{"formula": "CoPdSi2", "sg": "P2_1", "case": "uniaxial strain ∥ [100]: +2.4%, transverse dimensions constant", "xc": "PW91", "DOS within ~0.2 eV of EF [states/eV per atom]": 0.435}
{"formula": "CaSnCl4", "sg": "P4/nmm", "xc": "rev-vdW-DF2", "lattice parameter along the a axis [Å]": 5.328, "cell parameter along the c axis [Å]": 10.83, "density [g/cm3]": 3.247, "average nearest-neighbor distance [Å]": 2.749, "d_min(Ca–first shell) [Å]": 2.890, "longest center-to-vertex distance in the Ca coordination polyhedron [Å]": 2.899}
{"formula": "calcite-type indium orthoborate", "sg": "R-3c", "xc": "LDA", "calculated direct band gap [eV]": 2.909}
{"formula": "Nb4CN2", "sg": "I4/mmm", "xc": "GGA-PBE", "calculated electronic band gap [eV]": 0.00}
{"formula": "NaYOS", "sg": "Pmm2", "xc": "GGA-PBE", "ΔHf [eV atom⁻¹]": -2.09}
{"formula": "CoCuAl", "sg": "F-43m", "xc": "GGA-PBE", "DOS within ~0.2 eV of EF [states/eV per atom]": 0.891, "average vF [10⁵ m/s]": 2.898, "direction-averaged Drude plasma frequency [eV]": 4.018, "direction-averaged resistivity scaling figure of merit (ρ0λ) [10⁻¹⁶ Ω m²]": 11.06}
{"formula": "hcp Rh", "sg": "P63/mmc", "xc": "GGA-PBE", "lowest ω_opt(Γ) (< 0 if imaginary) [cm⁻¹]": 147.8}
{"formula": "Pb2SSe", "sg": "P2_1/m", "case": "+2.4% [001] uniaxial strain", "xc": "MACE-MPA-0 (machine-learned potential)", "strain energy Es [meV atom⁻¹]": 2.111, "applied uniaxial stress (σ > 0 for tension) [GPa]": 1.008}
{"formula": "Ba2TiPbO6", "sg": "Fm-3m", "case": "biaxially strained by -1.2% in the (001) plane", "xc": "GLLB-SC", "calculated electronic band gap [eV]": 3.42}
{"formula": "Ni2AgSn", "sg": "F-43m", "xc": "LDA", "average volume per atom [Å³/atom]": 13.9}
{"formula": "zinc-blende beryllia", "case": "biaxially strained by -1.6% in the (111) plane", "xc": "WC", "average volume per atom [Å³/atom]": 6.7, "experiment": "unstrained BeO (P63mc): volume = 6.90 Å³/atom (diffraction)"}
{"formula": "nitratine (sodium nitrate)", "sg": "R-3c", "case": "biaxially strained by -1% in the (0001) plane", "xc": "GGA-PBE", "lowest ω_opt(Γ) (< 0 if imaginary) [cm⁻¹]": 68.49, "⟨ε∞⟩": 2.216, "static refractive index n(0) averaged over directions": 1.489, "birefringence (ne − no)": -0.226, "experiment": "unstrained NaNO3 (calcite type, R-3c): size of the birefringence = 0.25 (single crystal, optically negative); unstrained NaNO3 (nitratine, R-3c): refractive index = 1.5 (at 589 nm, mean refractive index)"}
{"formula": "trigonal tellurium", "sg": "P3_121", "xc": "PET-MAD-S 1.6 (machine-learned potential)", "remark": "doubtful: it relaxed to a cell whose proportions differ from the given one's by over 8%", "stiffness matrix element C44 [GPa]": 22.63, "isotropic Poisson ratio (VRH)": 0.303, "longitudinal sound velocity vl (polycrystalline) [km s⁻¹]": 2.214, "polycrystalline transverse sound velocity [km s⁻¹]": 1.177, "elastic Debye temperature θD [K]": 118.0, "experiment": "C44 = 32.7 GPa (trigonal, single crystal, 298 K), Poisson's ratio = 0.33 (hexagonal), longitudinal speed of sound = 2610 m/s (hexagonal, 293 K), transverse speed of sound = 1.41 km/s (polycrystal, 98% dense, ultrasonic pulse-echo), Debye temperature = 153 K (low-temperature value)"}
{"formula": "Hf2ZrSiO8", "sg": "I-4m2", "case": "biaxially strained by +0.75% in the (001) plane", "xc": "r²SCAN", "electron band mass [mₑ]": 0.64}
{"formula": "Si8CGe7", "sg": "C2", "case": "biaxially strained by +1.5% in the (001) plane", "xc": "PET-MAD-S 1.6 (machine-learned potential)", "average volume per atom [Å³/atom]": 19.9}
{"formula": "Cd2YNbO6", "sg": "Fm-3m", "xc": "LDA", "calculated electronic band gap [eV]": 0.00}